Computed values

LuScIn2N4 in R-3m, #166 by PET-OMat-S+D3(BJ) (machine-learned potential) → cell volume per atom 12.4 Å3/atom
In3Ga3S3Te2Se in P31m, #157 by DFT-LDA (remark: without LO-TO splitting) → ω_max(Γ) 284 cm⁻¹
ordered GaTe0.5Se0.5 in R-3m, #166, under +1.5% shear between [11-20] and [1-100] by HSE06 hybrid DFT → near-Fermi-level density of states (DOS, window half-width ≈ 0.2 eV) 0.390 states/eV per atom, mean Fermi velocity ⟨v_F⟩ 9.905 10⁵ m/s, strain energy per atom 0.399 meV per atom, shear component of the stress tensor 0.317 GPa
CdMg4S4Se in I-4m2, #119, -4.5% equibiaxial strain in (110) by DFT (PBEsol) (remark: without LO-TO splitting) → ω_max(Γ) 389 cm⁻¹
α-PbO2-type SnO2 in Pbcn, +0.8% biaxial strain in the (001) plane by r2SCAN meta-GGA → calculated direct gap E_g,dir 1.986 eV [measured: SnO2 (Pbcn): band gap 3.74 eV (film, optical transmission)]
Zr4Mo4Al3Ga in Amm2, #38, +2.4% equibiaxial strain in (001) by r2SCAN+SOC → cell volume per atom 18.7 Å3/atom
PtCuAl6 in P4/mmm, #123 by MS2 → near-Fermi-level density of states (DOS, window half-width ≈ 0.2 eV) 0.384 states/eV per atom
MgY2Se4 in R-3m, #166 by rVV10 → cell volume per atom 30.9 Å3/atom
KGaGeSeS3 in P1, #1 by optB88-vdW → mixing energy relative to KGaGeS4 and KGaGeSe4 in the I-4 structure 2.880 meV per atom
Ba2ZrSnO6 in Fm-3m, at 6 GPa by r2SCAN meta-GGA (remark: without LO-TO splitting) → ω_max(Γ) 823 cm⁻¹
Ti4TaCo3 in P4/mmm, +0.8% uniaxial strain along [110] by r2SCAN meta-GGA → average transverse strain -0.298 %
HfNb2Mo3 in Cmmm, #65 by MACE-MPA-0 (machine-learned potential) → formation enthalpy -0.07 eV per atom
anticotunnite dilithium oxide, +1.2% equibiaxial strain in (001) by r2SCAN+D3(BJ)-ATM → low-frequency dielectric constant 14.0 [measured: unstrained Li2O (Fm-3m): static permittivity 6 (at 7-15 GHz, before irradiation, microwave cavity perturbation)]
Cu2CdPbS2Se2 in Fmm2, #42, in the unit cell of Cu2CdVS2Se2 by HSE06 hybrid DFT (remark: doubtful) → calculated electronic band gap 0.34 eV
AuIn3Sb2Te2 in P-4m2, #115 by SevenNet-0 (machine-learned potential) → formation enthalpy -0.20 eV per atom
ZnO in F-43m by B1WC → calculated electronic band gap 2.08 eV [measured: band gap 3.27 eV (zinc blende)]